DFT results

WMoO6 [P4mm] by DFT (PBEsol) (remark: without LO-TO splitting) -> highest zone-center phonon frequency 1009 cm⁻¹
Hg3S2Se [P3m1] by PET-OMAD-S (machine-learned potential) -> lowest optical phonon at the zone centre (negative if imaginary) 18.97 cm⁻¹
NbWO₄ [Cmmm, No. 65], ε_[010] = -0.8%, uniaxial by PET-OMAD-S (machine-learned potential) -> energy relative to the unstrained cell 1.152 meV/atom, uniaxial stress, positive in tension -4.126 GPa
CsLuTi2O6 [Amm2], at 6 GPa by DFT (PBEsol) -> hole mass (harmonic mean over directions) 1.297 m_e
Nb₂RuCu [P4/mmm, No. 123], ε_[001] = -3%, uniaxial by DFT (r2SCAN) -> density of states within about 0.2 eV of the Fermi level 0.730 states/eV per atom, mean Fermi velocity 3.073 10⁵ m/s, energy relative to the unstrained cell 4.047 meV/atom, uniaxial stress, positive in tension -2.362 GPa
TaW₂ [Fmmm, No. 69], ε_[100] = -2%, uniaxial by DFT (PBEsol) -> lattice constant a 3.121 Å, lattice constant b 4.565 Å, lattice constant c 13.58 Å, density 18.84 g/cm³, mean distance to the nearest neighbour 2.720 Å, shortest distance from Ta to its first shell of neighbours 2.765 Å
zinc-blende Si₀.₅Ge₀.₅, +0.75% (001) biaxial strain by DFT (PBEsol) -> hole mass (harmonic mean over directions) 0.134 m_e, energy relative to the unstrained cell 1.103 meV/atom, mean in-plane stress, positive in tension 1.091 GPa
TaAsO [P2₁/c, No. 14] by MACE-MPA-0 (machine-learned potential) -> volume 15.9 Å³ per atom
NaNiHf₂F₁₁ [C2/m, No. 12] by PBE+U -> formation energy -3.70 eV per atom
TiNbRu₂ [Pmma, No. 51], -1% (001) biaxial strain by PET-OMAD-S (machine-learned potential) -> energy relative to the unstrained cell 2.657 meV/atom, mean in-plane stress, positive in tension -2.860 GPa
ordered Si₀.₂₅Ge₀.₇₅O₂ [Immm, No. 71], -2% (001) biaxial strain by PBEsol+D3 -> calculated band gap 2.43 eV
Sn₂Si₃CGe₄ [Imm2, No. 44], +1% (001) biaxial strain by DFT (PBEsol) -> calculated band gap 0.00 eV
Cu₂NiSn [F-43m, No. 216], pressurized to 5 GPa by DFT (r2SCAN) -> density of states within about 0.2 eV of the Fermi level 0.357 states/eV per atom, mean Fermi velocity 9.048 10⁵ m/s
beta-carborundum by DFT (PBEsol) (remark: doubtful: it includes the strain energy of another functional's geometry) -> energy relative to the P63mc (form 1) structure 1.21 meV/atom
cubic trivanadium silicide by DFT-LDA -> density of states within about 0.2 eV of the Fermi level 1.474 states/eV per atom
ZnHgS2 [P-4m2] by PBE+D4 -> elastic constant C13 58.51 GPa, elastic constant C33 85.82 GPa, elastic constant C44 29.76 GPa, Poisson's ratio (Hill average) 0.356, longitudinal speed of sound in a polycrystal 3.944 km/s, transverse speed of sound in a polycrystal 1.865 km/s
Ge [Ia-3] by GFN1-xTB (tight binding) -> density of states within about 0.2 eV of the Fermi level 0.176 states/eV per atom, energy relative to the lonsdaleite structure 130.3 meV/atom
ordered Ba₀.₅Sr₀.₅TiO₃ [Imm2, No. 44] by PBE0 -> calculated smallest direct gap 4.179 eV [expt.: Ba0.5Sr0.5TiO3 (alloy, Pm-3m): smallest direct gap 3.96 eV (film, optical transmittance)]
LaLu₂SbO₆ [R32, No. 155] by SevenNet-0 (machine-learned potential) (remark: without LO-TO splitting) -> highest zone-center phonon frequency 619 cm⁻¹
scandium orthoaluminate perovskite by DFT (PBEsol) (remark: doubtful: the differences between the cells may be largely numerical noise or rounding) -> mean electron effective mass 2.84 electron masses
cubic rhenium(VI) oxide [Pm-3m, No. 221] by DFT (r2SCAN) -> mean Fermi velocity 8.775 10⁵ m/s
Ga₅AlN₆ [P3m1, No. 156] by DFT (PBE) -> volume 11.6 Å³ per atom
Ag₃Cu₃Sn₂ [Pmm2, No. 25] by AM05 -> formation energy 0.06 eV per atom
Ir₁₁Ni [P-6m2, No. 187], pressurized to 2 GPa by DFT (r2SCAN) -> volume 13.9 Å³ per atom